First-principles data

## Ge₂STe [#122]
HSE06 results
average DOS within approximately ±0.2 eV of the Fermi level: 0.302 states/eV per atom

## calcium magnesium silicide [#62]
HSE06 results
calculated minimum direct energy gap: 0.356 eV
experiment: band gap = 0.26 eV (photoemission)